ZrW2B2 (I4/mmm) / PBEsol / density of states within about 0.2 eV of the Fermi level 0.309 states/eV per atom / Drude plasma energy (mean over directions) 5.198 eV / Drude plasma energy (in the basal plane) 5.332 eV / Drude plasma energy (along c) 4.919 eV / resistivity times mean free path, ρλ (mean over directions) 13.24 10⁻¹⁶ Ω m² / resistivity times mean free path, ρλ (in the basal plane) 12.41 10⁻¹⁶ Ω m²
OZr3 (R-3c, #167), on the lattice of Zr3N / SG4 / density of states within about 0.2 eV of the Fermi level 0.433 states/eV per atom
NbRu3Ti2 (P4/mmm, #123), on the lattice of ZrTi2Ru3 / LDA / density of states within about 0.2 eV of the Fermi level 0.706 states/eV per atom
AlB2-type yttrium disilicide / PBEsol / density of states within about 0.2 eV of the Fermi level 0.579 states/eV per atom / mean Fermi velocity 6.970 10⁵ m/s
hexagonal osmium diboride / LDA / density of states within about 0.2 eV of the Fermi level 0.331 states/eV per atom
Al2BaGa2 (I4/mmm, #139), on the lattice of BaAl2Sn2 / rev-vdW-DF2 / density of states within about 0.2 eV of the Fermi level 0.518 states/eV per atom
HfTiMoNi (P4mm) / TM / density of states within about 0.2 eV of the Fermi level 0.877 states/eV per atom / mean Fermi velocity 3.323 10⁵ m/s
Ag2BaGe3 (P6/mmm, #191) / PBEsol (remark: doubtful) / density of states within about 0.2 eV of the Fermi level 0.436 states/eV per atom
AgCoGaZn (F-43m, #216), on the lattice of IrCoZnGa / HSE03 / density of states within about 0.2 eV of the Fermi level 0.186 states/eV per atom / spin polarisation near the Fermi level -5.79 % / largest spin moment on one atom 1.743 μB
Pb3HgTe4 (P4/mmm) / vdW-DF / density of states within about 0.2 eV of the Fermi level 0.425 states/eV per atom
CaInMgSc (F-43m, #216) / HSE06 / density of states within about 0.2 eV of the Fermi level 0.463 states/eV per atom / mean Fermi velocity 4.408 10⁵ m/s / shear modulus (Hill average) 30.57 GPa / Young's modulus (Hill average) 75.18 GPa / elastic constant C11 65.81 GPa / elastic constant C12 36.59 GPa
CoRuSc2 (Fm-3m, #225) / LDA / density of states within about 0.2 eV of the Fermi level 0.531 states/eV per atom / mean Fermi velocity 5.876 10⁵ m/s
L12 Cu3Pd (Pm-3m, #221) / r2SCAN / density of states within about 0.2 eV of the Fermi level 0.340 states/eV per atom / Drude plasma energy (mean over directions) 7.216 eV / resistivity times mean free path, ρλ (mean over directions) 8.007 10⁻¹⁶ Ω m² / energy relative to the I4/mmm structure -7.90 meV/atom
LaSiZn (P63/mmc, #194) / r²SCAN+D4 / density of states within about 0.2 eV of the Fermi level 0.632 states/eV per atom
niobium (Nb) (Fddd, #70) / r2SCAN / density of states within about 0.2 eV of the Fermi level 1.072 states/eV per atom / mean Fermi velocity 5.744 10⁵ m/s
C3GePb3Sn (Amm2, #38) / r2SCAN / density of states within about 0.2 eV of the Fermi level 0.150 states/eV per atom
TaZr2SiC4 (P3m1), at 4.5 GPa / HSE06 / density of states within about 0.2 eV of the Fermi level 0.392 states/eV per atom
Co2LaMgP2 (P-3m1, #164) / LDA / density of states within about 0.2 eV of the Fermi level 0.564 states/eV per atom
BaRu (P63/mmc, #194) / WC / density of states within about 0.2 eV of the Fermi level 1.609 states/eV per atom / mean Fermi velocity 3.159 10⁵ m/s
D03 Fe3Ge, +2.4% uniaxial strain along [111] / r²SCAN+rVV10 / density of states within about 0.2 eV of the Fermi level 0.795 states/eV per atom / mean Fermi velocity 3.512 10⁵ m/s / spin polarisation near the Fermi level -52.06 % / largest spin moment on one atom 2.710 μB / energy relative to the unstrained cell 4.750 meV/atom / uniaxial stress, positive in tension 5.296 GPa [observed: unstrained Fe3Ge (Pm-3m): ordered moment = 2.2 μB (for Fe, by magnetisation measurements)]
S3Se2TeTi3 (R3, #146) / r²SCAN+D3(BJ) / density of states within about 0.2 eV of the Fermi level 0.257 states/eV per atom
NbSiTa2 (Ama2, #40), -0.5% biaxial strain in the (010) plane / HSE06 / density of states within about 0.2 eV of the Fermi level 0.813 states/eV per atom / energy relative to the unstrained cell 0.746 meV/atom / mean in-plane stress, positive in tension -1.451 GPa
HfN2Ti2 (Immm, #71), at 2.5 GPa / PBEsol / density of states within about 0.2 eV of the Fermi level 0.385 states/eV per atom
SrMgZnSi2 (I-4m2) / HSE06 / density of states within about 0.2 eV of the Fermi level 0.130 states/eV per atom / shear modulus (Hill average) 45.70 GPa / Young's modulus (Hill average) 109.6 GPa / elastic constant C11 123.0 GPa / elastic constant C12 25.91 GPa / elastic constant C13 31.22 GPa
Mo2V5 (I4/mmm, #139), at 10 GPa / r2SCAN / density of states within about 0.2 eV of the Fermi level 1.113 states/eV per atom
Al3As3BSb (P3m1, #156), on the lattice of Al3BP3Sb / r²SCAN+SOC / density of states within about 0.2 eV of the Fermi level 0.097 states/eV per atom
Pt2S2Te4Zr (P3m1, #156) / vdW-DF3-opt1 / density of states within about 0.2 eV of the Fermi level 0.407 states/eV per atom
MnMoTa8 (P-1, #2) / PBEsol / density of states within about 0.2 eV of the Fermi level 0.917 states/eV per atom
BIn3P3Sb (P3m1, #156), on the lattice of Ga3BP3Sb / HSE06 / density of states within about 0.2 eV of the Fermi level 0.128 states/eV per atom
NbVRh2Pt2Zn2 (C222) / WC / density of states within about 0.2 eV of the Fermi level 0.543 states/eV per atom / spin polarisation near the Fermi level 39.10 % / largest spin moment on one atom 0.582 μB
B4MoNbTi2 (Amm2, #38), on the lattice of NbW2MoB4 / r²SCAN+D3(BJ) / density of states within about 0.2 eV of the Fermi level 0.286 states/eV per atom
AlSi2Zr6 (P-62m, #189) / HSE06 / density of states within about 0.2 eV of the Fermi level 0.659 states/eV per atom